First-principles data

Task: estimate the HISS result for an Au9Sn(100) slab (C2/m, #12) (film thickness 18.6 Å).
Answer: calculated energy band gap 0.00 eV

Task: estimate the HSE06 hybrid DFT result for a neutral K vacancy defect (Vac_K) in potassium tantalate (KTaO3) (C2/m, #12) (vs. pure elements, 30 atoms/cell).
Answer: defect formation enthalpy ΔH_f 4.25 eV

Task: estimate the HSE06 hybrid DFT result for a Hf4CN(100) slab (I4_1md, #109) (film thickness 11.3 Å) (remark: doubtful: it includes the strain energy of another functional's geometry).
Answer: γ_surf 2.43 J/m2

Q: What does BEEF-vdW give for a Hf3NbCN2(100) slab (I4mm, #107) (film thickness 11.2 Å) (remark: doubtful: it includes the strain energy of another functional's geometry)?
A: The γ_surf is 1.66 J/m2.

Task: estimate the r2SCAN+rVV10 result for the (110) surface of LiFeSi2O6 (C2/c) (12.6 Å film) (remark: not the ground state).
Answer: magnetization M 0.50 Bohr magnetons per atom

Task: estimate the r2SCAN0 result for a neutral P vacancy defect (Vac_P) (next to 3 Ag, 1 Cd and 3 La) in LaAgCdP2 (P3m1, #156) (45-atom supercell) (remark: doubtful).
Answer: total spin moment m_s of the cell 1 μ_B

Q: What does optB88-vdW give for MoCo3 (Pmmn, #59)?
A: The magnetization M is 0.32 Bohr magnetons per atom.

Q: What does HSE06 hybrid DFT give for neutral vanadium on the Ru site in V6MnRu (Amm2, #38) (vs. pure elements, 32 atoms/cell) (remark: doubtful: it includes the strain energy of another functional's geometry)?
A: The defect formation enthalpy ΔH_f is 1.74 eV.

Task: estimate the r2SCAN meta-GGA result for the (010) surface of Nb2TiC3 (C2/m) (14.0 Å film).
Answer: work function Φ 3.70 eV

Task: estimate the RS-DDH result for a neutral Li interstitial in cotunnite-type MnF2 (Pnma) (24-atom cell) (remark: not the ground state).
Answer: calculated widest DOS gap near the Fermi level E_F 3.117 eV, calculated energy gap between occupied and unoccupied states 1.564 eV, total spin moment m_s of the cell 39 μ_B and maximum site-projected spin moment 4.537 μ_B
In experiments on undoped MnF2 (phase not stated), the band gap is 9.9 eV (polymorph uncertain).

Q: What does DFT (PBEsol) give for Th3P4-type Gd3S4?
A: The lattice constant a is 8.286 Å.
As measured, Gd3S4 (I-43d) has a = 8.37 Å (polycrystal, 295 K, powder X-ray diffraction).

Task: estimate the DFT-LDA result for ZrPdSb (Pnma, #62) (remark: doubtful: it includes the strain energy of another functional's geometry).
Answer: heat of formation -0.80 eV per atom

Task: estimate the r2SCAN+D3(BJ)-ATM result for P substituting for O (site 1 of 2) in hexagonal BaTiO3 (P63/mmc) (1 in 18).
Answer: substitution energy E_sub 7.19 eV

Task: estimate the DFT (PBEsol) result for Cd substituting for Zn (14-fold site) in NbCu2Zn3 (P4/mmm) (1 in 12).
Answer: density of states within about 0.4 eV of the Fermi energy 0.357 states/eV per atom

Task: estimate the DFT (PBEsol) result for φ-AgIn2.
Answer: atomic volume 21.8 A^3/atom
Experimentally, AgIn2 (I4/mcm) has a volume of 22.17 Å³/atom (diffraction).

Task: estimate the DFT (PBEsol) result for a CoCu2(001) slab (P2/m, #10) (film thickness 18.5 Å).
Answer: work function Φ 5.08 eV

Task: estimate the r2SCAN meta-GGA result for a Hg substitutional on Ag (Hg_Ag) in Au6Ag2Zn3 (C2/m, #12) (1/6 substitution).
Answer: mean dopant-site bond length (CN = 12) 2.967 Å and volumetric strain based on volume per atom 0.810 %

Task: estimate the vdW-DF-cx result for a Mg6InBi5(010) slab (P-1, #2) (film thickness 19.6 Å).
Answer: density of states within about 0.2 eV of the Fermi energy 0.300 states/eV per atom

Q: What does HSEsol give for a CrAl(100) slab (P4/nmm, #129) (film thickness 11.9 Å)?
A: The work function Φ is 4.27 eV.

Task: estimate the r2SCAN+SOC result for a RuIr3(111) slab (Pm-3m, #221) (film thickness 4.4 Å).
Answer: calculated energy band gap 0.00 eV

Q: What does DFT (PBEsol) give for an Ir substitutional on Si (Ir_Si) in chalcopyrite cadmium silicon arsenide (1/8 substitution) (remark: doubtful)?
A: The total spin moment m_s of the cell is 0.379 μ_B and the maximum site-projected spin moment is 0.119 μ_B.

Q: What does DFT (PBEsol) give for a neutral Li vacancy defect (Vac_Li) in K2NaLiTe2 (P-4m2, #115) (vs. pure elements, 48 atoms/cell)?
A: The defect formation enthalpy ΔH_f is 2.36 eV.

Q: What does r2SCAN+SOC give for a LaAu2Zn2(100) slab (I4/mmm, #139) (film thickness 6.1 Å) (remark: doubtful: it includes the strain energy of another functional's geometry)?
A: The γ_surf is 1.14 J/m2.

Q: What does BEEF-vdW give for AgCu7 (P4/mmm, #123) (remark: doubtful: it includes the strain energy of another functional's geometry)?
A: The heat of formation is 0.07 eV per atom.

Q: What does SevenNet-l3i5 (machine-learned potential) give for a Mn substitutional on Ni (Mn_Ni) in L21 MgNi2Sb (1/16 substitution)?
A: The substitution energy E_sub is 0.44 eV.

Q: What does r2SCAN meta-GGA give for a neutral Fe vacancy defect (Vac_Fe) in DyFe4Cu3O12 (Im-3, #204) (40-atom supercell)?
A: The density of states within about 0.4 eV of the Fermi energy is 0.395 states/eV per atom, the spin polarization near the Fermi level is -46.90 %, the total spin moment m_s of the cell is 29.59 μ_B and the maximum site-projected spin moment is 4.896 μ_B.

Task: estimate the BEEF-vdW result for LaY2Fe8Ni (R3m, #160).
Answer: magnetization M 1.39 Bohr magnetons per atom

Task: estimate the TM result for Pt substituting for Ag (6-fold site) in LaAg5 (P6/mmm) (1 in 30).
Answer: density of states within about 0.4 eV of the Fermi energy 0.604 states/eV per atom

Q: What does HSE12 give for a Pd substitutional on Rh (Pd_Rh) in K4RhO5 (I4, #79) (1/4 substitution)?
A: The calculated widest DOS gap near the Fermi level E_F is 1.973 eV, the calculated energy gap between occupied and unoccupied states is 1.973 eV, the total spin moment m_s of the cell is 11 μ_B and the maximum site-projected spin moment is 1.347 μ_B.

Task: estimate the DFT-LDA result for a Zn substitutional on Mg (Zn_Mg) (site 4 of 4) in Ca3Mg7Ag4 (C2/m, #12) (1/21 substitution) (remark: doubtful: it includes the strain energy of another functional's geometry).
Answer: substitution energy E_sub 0.02 eV

Q: What does DFT (PBEsol) give for VRh7 (Fm-3m, #225)?
A: The density of states within about 0.4 eV of the Fermi energy is 1.071 states/eV per atom.

Task: estimate the HSE06 hybrid DFT result for an Y3ScC2Se2(11-20) slab (P3m1, #156) (film thickness 9.1 Å).
Answer: calculated E_g (direct) 0.996 eV